Crystal & Symmetry & Method & Result & measured \\
\hline
PdCrF6 & I4/m & r2SCAN+U & theoretical electronic band gap 0.5 eV & - \\
CoNiO$_{2}$ & R$\bar{3}$m & r2SCAN+U & modulus of rigidity (G) 93 GPa; modulus of elasticity in tension 242 GPa & - \\
Mn$_{2}$NaAsS & I4$_{1}$md & r2SCAN meta-GGA & atomic volume 21 Å^3/atom & - \\
brannerite-type zinc metavanadate & - & r2SCAN meta-GGA & atomic volume 11 Å^3/atom & ZnV2O6 (C2): volume 11.07 Å³/atom (diffraction) \\
La$_{2}$NaCsO$_{4}$ & Pmc2$_{1}$ & r2SCAN+rVV10 & net magnetization 0.0 μ_B/atom & - \\
V$_{2}$OF$_{3}$ & P2$_{1}$ & r2SCAN+U & density ρ 4.16 g/cm3; energy above the convex hull of competing phases 9 meV per atom & - \\
Cs2LuAgC6 & Imm2 & r2SCAN meta-GGA & density ρ 3.30 g/cm3; E$_{coh}$ 5.12 eV atom⁻¹ & - \\
LiAgO$_{2}$H$_{2}$ & C2/m & HSE06 hybrid DFT & theoretical electronic band gap 3.0 eV & - \\
Tl2AgI3 & R-3 & HSEsol & enthalpy of formation -0.6 eV atom⁻¹ & - \\
VBaHO$_{2}$ & P4/mmm & r2SCAN fit to orders & magnon bandwidth W from a fit to the energies of magnetic configurations 173 meV; Curie-Weiss temperature from energy mapping -470 K; spin-wave velocity (total-energy mapping) 65.2 km s⁻¹ & - \\
strontium carbonate (SrCO$_{3}$) & P2$_{1}$2$_{1}$2$_{1}$ & HSE06 hybrid DFT & theoretical minimum direct band gap 6.86 eV & - \\
CdCu$_{2}$O$_{4}$ & P2/c & r2SCAN+rVV10 & bulk modulus 84 GPa & - \\